With DFT-PBEsol, we obtain for tetragonal AlAgSiS4 (I-4, no. 82) a C13 of 36.01 GPa, a C33 of 62.56 GPa, a C44 of 32.92 GPa, a νH of 0.266, an aggregate compressional wave velocity VP of 4.703 km s⁻¹ and an isotropic aggregate VS of 2.654 km s⁻¹.
With DFT (LDA), we obtain for BeAl2Te3Se (P1) a cell volume per atom of 26.0 Å³ per atom.
With DFT (r2SCAN), we obtain for hexagonal Co3ZnGe2 (P6/mmm, no. 191) a ΔHf of -0.04 eV/atom.
Calculations on tetragonal MgBa2Te2F2 (P-4m2, no. 115) with DFT (LDA) yield a cell volume per atom of 26.6 Å³ per atom.
With PBEsol+D3, we obtain for orthorhombic ZnCd3Te3S (Pmm2, no. 25) (+2% uniaxial strain along [001]) a cell volume per atom of 28.5 Å³ per atom.
With hybrid DFT (HSE06), we obtain for monoclinic SnCdPb2Te4 (P2/m, no. 10) a computed band-gap energy of 0.00 eV.
With PET-OMAD-S (machine-learned potential), we obtain for orthorhombic Cd2Hg2MgS5 (Imm2, no. 44) a K0 of 58 GPa.
Calculations on hexagonal Cu4Zr3Si2 (P-62m, no. 189) with optB88-vdW yield a ΔHf of -0.51 eV/atom.
Calculations on monoclinic ZrHf2S6 (Cm, no. 8) (-1% uniaxial strain along [100]) with DFT-PBEsol yield an energy relative to the unstrained structure of 0.630 meV per atom and a uniaxial normal stress (compression negative) of -0.915 GPa.
Calculations on cubic BiNi4In4Sb3 (P-43m, no. 215) with DFT (r2SCAN) (remark: without LO-TO splitting) yield a highest optical phonon frequency at Γ of 183 cm-1.
Calculations on hexagonal GaAlCu6 (P-6m2, no. 187) with DFT (LDA) (remark: doubtful: it includes the strain energy of another functional's geometry) yield a ΔHf of -0.16 eV/atom.
Calculations on tetragonal HfTiCN (I-4m2, no. 119) with mBEEF yield a cell volume per atom of 10.9 Å³ per atom.
Calculations on triclinic InYSiGeO7 (P1, no. 1) with hybrid DFT (HSE06) yield a cell volume per atom of 12.9 Å³ per atom.
Calculations on orthorhombic NbTaAl2Se8 (Immm, no. 71) with DFT (LDA) yield a computed band-gap energy of 0.00 eV.
Calculations on trigonal MgRbAsCl6 (P312, no. 149) with TASK yield an average electron effective mass of 3.33 m_0.
Calculations on HfZrCN (Pmm2) with PET-OMat-S (machine-learned potential) yield a cell volume per atom of 12.4 Å³ per atom.
With DFT (r2SCAN), we obtain for monoclinic Ga5P2AsBi2 (C2, no. 5) a cell volume per atom of 24.8 Å³ per atom.
With hybrid DFT (HSE06), we obtain for orthorhombic Ga2NiRh3 (Cmmm, no. 65) a magnetic moment of 0.31 μ_B/atom.
With SCAN+rVV10, we obtain for hexagonal SnAg3 (P6_3/mmc, no. 194) (remark: doubtful: it includes the strain energy of another functional's geometry) a ΔHf of 0.01 eV/atom. When SnAg3 (Pmmn) is measured, the formation enthalpy is -18.76 kJ/mol (298.15 K, solid-state EMF at 327-427 K).
Calculations on BeAg2TiSe4 (I-4) (at 3 GPa) with hybrid DFT (HSE06) yield a cell volume per atom of 22.4 Å³ per atom.
Calculations on Cu2MgSnS2Se2 (C2) with hybrid DFT (HSE06) yield a cell volume per atom of 22.5 Å³ per atom.
Calculations on orthorhombic Bi2Sr2O7 (Imma, no. 74) (+1% biaxial strain in the (010) plane) with DFT (r2SCAN) (remark: without LO-TO splitting) yield a highest optical phonon frequency at Γ of 667 cm-1.
Calculations on NiCo2In3 (P4/mmm) with rVV10 yield a density of states within about 0.2 eV of the Fermi energy of 0.555 states/eV per atom, a spin polarization P close to the Fermi level of -0.33 % and a largest local spin magnetic moment μ_spin of 0.706 Bohr magnetons.
Calculations on monoclinic V2PbO6 (C2/m, no. 12) with DFT (r2SCAN) yield a lowest optical-branch frequency at the BZ center (negative for an imaginary mode) of 48.88 cm-1.